Computed values

crystal	symmetry	system	theory	atomic volume [A^3/atom]	observed
quartz (SiO2)	P3121	-2.4% biaxial strain in the (0001) plane	BKS (force field)	12.2	unstrained SiO2 (P3121): volume = 12.58 Å³/atom (diffraction)